DFT results

Ga3PAsBi (space group Imm2); MACE-MPA-0 (machine-learned potential) (remark: without LO-TO splitting); highest zone-center phonon 322 cm⁻¹
Ag3Cu3Sn2 (space group Pmm2), +1.5% biaxial strain in the (001) plane; DFT-PBEsol; lattice constant a 4.557 Å; lattice constant b 5.888 Å; lattice constant c 4.856 Å; density 9.579 g/cm³; mean distance to the nearest neighbour 2.729 Å; longest distance from Cu to its first shell of neighbours 3.180 Å
NbP (space group I4₁md); DFT-PBEsol; shear modulus (Hill average) 111.3 GPa; Young's modulus (Hill average) 282.4 GPa; elastic constant C11 345.6 GPa; elastic constant C12 168.9 GPa; elastic constant C13 137.0 GPa; elastic constant C33 274.6 GPa; vs lab value: C11 350 GPa (tetragonal non-centrosymmetric, single crystal, 77 K, ultrasound pulse-echo), C33 280 GPa (tetragonal, 1.8 K, ultrasound pulse-echo with density)
HfGe₃O₈ (space group Immm), using the TiGe₃O₈ cell parameters; vdW-DF-cx; hole mass (harmonic mean over directions) 1.501 m_e
C15 Pd₂Ca; DFT-r2SCAN; lowest optical phonon at the zone centre (negative if imaginary) 67.51 cm⁻¹
Pb₂Si₃C₅ (space group P3m1); PET-OMat-S (machine-learned potential); elastic constant C44 78.19 GPa
SnBi₂SrO₆ (space group R32); MACE-MPA-0 (machine-learned potential); lowest optical phonon at the zone centre (negative if imaginary) -121.0 cm⁻¹
Be₇HgTe₈ (space group Pm); SevenNet-0 (machine-learned potential); lowest optical phonon at the zone centre (negative if imaginary) 26.98 cm⁻¹
AlInCu₂O₄ (space group C2/m), under uniaxial strain of -0.8% in the [010] direction; DFT (LDA); lattice constant a 11.43 Å; lattice constant b 2.998 Å; lattice constant c 5.390 Å; density 6.050 g/cm³; mean distance to the nearest neighbour 1.868 Å; shortest distance from O to its first shell of neighbours 1.818 Å
WP₂ (space group I4/mmm); DFT-PBE (remark: doubtful: it includes the strain energy of another functional's geometry); formation energy 0.01 eV per atom
Co₆WTa (space group P6̄m2), under uniaxial strain of -3% in the [0001] direction; PET-OMat-S (machine-learned potential); energy relative to the unstrained cell 13.66 meV/atom; uniaxial stress, positive in tension -12.72 GPa
NiCoFeMn (space group Pmmm); DFT-PBEsol; volume 11.4 Å³ per atom
Li₃SbNi₂O₆ (space group C2/m), C2/m ordering, 67% unlike pairs; SCAN; magnetic moment 0.33 μB per atom
ScInN2 (space group P3m1); DFT-PBE; elastic constant C33 162.4 GPa; elastic constant C44 47.07 GPa; Poisson's ratio (Hill average) 0.335; longitudinal speed of sound in a polycrystal 6.159 km/s; transverse speed of sound in a polycrystal 3.066 km/s; elastic Debye temperature 412.6 K
Ga2AlAs3 (space group I-4m2); SevenNet-l3i5 (machine-learned potential); bulk modulus 62 GPa
MnCoO₃ (space group R3̄); SCAN; largest spin moment on one atom 2.560 μB
Sn₅ZnO₆, nanosheet; DFT-PBEsol (remark: doubtful); ionization energy 5.18 eV
InAl2P3 (space group P3m1), on the lattice of InAl2As3; DFT (LDA); bulk modulus 50 GPa
WMoSe2Te2 (space group P-6m2); optB88-vdW; elastic constant C13 11.16 GPa; elastic constant C33 43.45 GPa; elastic constant C44 12.72 GPa; Poisson's ratio (Hill average) 0.229
CoNi2Cu2 (space group I4/mmm); DFT-r2SCAN; density of states within about 0.2 eV of the Fermi level 0.893 states/eV per atom; spin polarisation near the Fermi level -67.93 %; largest spin moment on one atom 1.901 μB
Ru₂AsSi (space group Fm3̄m); DFT-r2SCAN (remark: without LO-TO splitting); highest zone-center phonon 262 cm⁻¹
Ga2InB3As6 (space group R3), at 3 GPa; rev-vdW-DF2; volume 17.9 Å³ per atom
SbBa₃N (space group P6₃/mmc), using the LiBa₃N cell parameters; DFT-r2SCAN; mean distance to the nearest neighbour 3.028 Å; mean distance from the Sb site to its 12 nearest neighbours 4.235 Å
SrGa2O4 (space group Cc); MACE-MPA-0 (machine-learned potential); volume 15.1 Å³ per atom; vs lab value: SrGa2O4 (P21/c): volume 14.42 Å³/atom (diffraction)